DFT results

KZnSb [P-6m2], +4.5% biaxial strain in the (0001) plane by PBEsol -> volume 33.3 Å³/atom; vs observed: unstrained KZnSb (P63/mmc): volume = 31.24 Å³/atom (diffraction)
cubic ReO3 [Pm-3m, cubic], at p = 10 GPa by revPBE -> volume 13.0 Å³/atom; vs observed: ReO3 (Pm-3m) at ambient pressure: volume = 13.02 Å³/atom (diffraction)
GaPt3 [I4/mcm, tetragonal] by PET-OMat-S (machine-learned potential) -> volume 15.4 Å³/atom; vs observed: GaPt3 (P4/mbm): volume = 14.76 Å³/atom (diffraction)
Cd2STe [P-4m2] by PET-MAD-S 1.6 (machine-learned potential) -> volume 30.0 Å³/atom